Simulation summary

trigonal Si2CGe (P3m1, No. 156), -3.6% uniaxial strain along [0001] by PET-OMat-S (machine-learned potential) → cell volume per atom 15.2 Å³ per atom
trigonal K4SbTaO6 (P3, No. 143), -3% uniaxial strain along [0001] by SevenNet-l3i5+D3(BJ) (machine-learned potential) → cell volume per atom 16.6 Å³ per atom
orthorhombic Cd3Ga8 (Immm, No. 71) by r2SCAN → cell volume per atom 20.4 Å³ per atom
Zn3Bi2 (Pn-3m) by LDA → cell volume per atom 25.9 Å³ per atom
MgCdZnO3 (P3m1) by PBEsol → cell volume per atom 10.7 Å³ per atom
trigonal Pb8SSe4Te3 (P3m1, No. 156) by PET-OMat-S (machine-learned potential) → cell volume per atom 39.3 Å³ per atom
WMoO6 (Cmmm) by PBEsol → cell volume per atom 15.0 Å³ per atom
tetragonal Sr2MgWO6 (I4/m, No. 87) by PET-MAD-S 1.6 (machine-learned potential) → cell volume per atom 12.4 Å³ per atom
monoclinic Ga2AlBN4 (Cm, No. 8) by PBEsol → cell volume per atom 9.7 Å³ per atom
Sc2Ni2Sn (P4/mbm), -1.5% uniaxial strain along [001] by PBE → cell volume per atom 17.1 Å³ per atom [observed: unstrained Sc2Ni2Sn (P4/mbm): volume = 17.00 Å³/atom (diffraction)]
trigonal ZnSiN2 (P3m1, No. 156) by CHGNet 0.3.0 (machine-learned potential) → cell volume per atom 10.8 Å³ per atom
tetragonal SnS2 (I-42d, No. 122), +2.4% biaxial strain in the (001) plane by PBE → cell volume per atom 31.6 Å³ per atom